Computed values

In experiments on LiBaF3 (Pm-3m) at ambient pressure, the optical gap is 10.08 eV (single crystal, VUV absorption edge). LiBaF3 in Pm-3m (at 2 GPa) was studied in GW (G0W0 from PBE), where its calculated band gap equals 9.94 eV.
In the lab, Ni2B (I4/mcm) shows a volume of 8.82 Å³/atom (diffraction). Ni2B in I4/mcm was studied in AM05, where its volume equals 8.4 Å³/atom.
CaAl2Ga2 in P-3m1 was studied in GGA-PBEsol (remark: without LO-TO splitting), where its highest zone-center phonon equals 264 cm-1.
Within MACE-MPA-0 (machine-learned potential), TiHfN2 in P-6m2 (remark: without LO-TO splitting) is found to have a highest zone-center phonon of 597 cm-1.
B1 SrTe was studied in GGA-PBEsol, where its shear modulus (Hill average) equals 21.76 GPa, its Young's modulus (Hill average) equals 54.25 GPa, its elastic constant C11 equals 86.22 GPa, its elastic constant C12 equals 10.36 GPa, its elastic constant C44 equals 14.74 GPa and its highest zone-centre vibration of the computed cell equals 128.0 cm⁻¹.
Ge3Si in P3m1 (-3% biaxial strain in the (0001) plane) was studied in GGA-PBEsol, where its shear modulus (Hill average) equals 51.80 GPa, its Young's modulus (Hill average) equals 130.9 GPa, its elastic constant C11 equals 174.9 GPa, its elastic constant C12 equals 64.71 GPa, its elastic constant C13 equals 40.09 GPa and its elastic constant C33 equals 193.0 GPa.
Within GGA-PBEsol, MoPt2-type Ni2V is found to have a bulk modulus of 237 GPa.
Within GGA-PBEsol, MoTiN2 in P63/mmc is found to have a bulk modulus of 332 GPa.
In experiments on ZnLiAs (F-43m), the band gap is 1.51 eV (300 K, optical absorption edge). Within HSE, Nowotny–Juza ZnLiAs is found to have a calculated band gap of 1.66 eV.
As measured, unstrained Ti (P63/mmc) has a volume of 17.64 Å³/atom (diffraction). Ti in Fm-3m (+0.8% biaxial strain in the (111) plane) was studied in GFN1-xTB (tight binding), where its volume equals 18.5 Å³/atom.
Mo3Nb in P4/mmm was studied in r²SCAN, where its resistivity times mean free path, ρλ (mean over directions) equals 7.832 10⁻¹⁶ Ω m², its resistivity times mean free path, ρλ (in the basal plane) equals 7.757 10⁻¹⁶ Ω m², its resistivity times mean free path, ρλ (along c) equals 7.986 10⁻¹⁶ Ω m², its Poisson's ratio (Hill average) equals 0.310, its longitudinal speed of sound in a polycrystal equals 6.328 km/s and its transverse speed of sound in a polycrystal equals 3.317 km/s.
NaLi2F3 in Immm was studied in PBE+D3(BJ), where its volume equals 9.7 Å³/atom.
LiHg in Pm-3m (on the lattice of LiPb) was studied in GGA-PBEsol, where its density of states within about 0.2 eV of the Fermi level equals 0.360 states/eV per atom and its mean Fermi velocity equals 10.70 10⁵ m/s.
Experimentally, HfSiO4 (amorphous) has a band gap of 6.0 eV. HfSiO4 in I41/amd was studied in GGA-PBE, where its calculated band gap equals 5.34 eV.
When Ga2AlN3 (alloy, P63mc) is measured, the band gap is 4.09 eV (film, photoluminescence peak). Within PBE+rVV10L, Ga2AlN3 in P-3m1 (on the lattice of Sc2AlN3) is found to have a calculated smallest direct gap of 1.569 eV.
Within PET-OMAD-S (machine-learned potential), inverse perovskite PbBa3O in Pm-3m is found to have a lowest optical phonon at the zone centre (negative if imaginary) of 35.35 cm⁻¹.
In the lab, AgMgSb (I-4c2) shows a volume of 22.27 Å³/atom (diffraction). Within DFT-LDA, AgMgSb in F-43m is found to have a volume of 21.9 Å³/atom.
Within GGA-PBEsol, cubic LaH2 (+3% biaxial strain in the (001) plane, other dimensions held) (remark: without LO-TO splitting) is found to have a highest zone-center phonon of 901 cm-1.
In experiments on unstrained ZnO (P63mc), the volume is 11.90 Å³/atom (293 K, diffraction). wurtzite ZnO (+1.5% uniaxial strain along [0001]) was studied in Tersoff (force field), where its volume equals 11.9 Å³/atom.
Within WC, SrPd in Cmcm is found to have a density of states within about 0.2 eV of the Fermi level of 0.268 states/eV per atom and a mean Fermi velocity of 3.445 10⁵ m/s.
antifluorite Rb2Te in Fm-3m (-3% uniaxial strain along [001]) was studied in r²SCAN, where its volume equals 51.6 Å³/atom.
In experiments on Sr2NCl (R-3m), the volume is 22.81 Å³/atom (diffraction). Within GGA-PBEsol, Sr2NCl in R-3m is found to have a volume of 22.5 Å³/atom.
AlGa2ScN4 in Cmmm was studied in MACE-MPA-0 (machine-learned potential), where its bulk modulus equals 198 GPa.
Within GGA-PBE, Zr2CN in P4/mmm (remark: doubtful: it includes the strain energy of another functional's geometry) is found to have an energy of mixing from ZrC and ZrN in the Fm-3m structure of -48.40 meV/atom.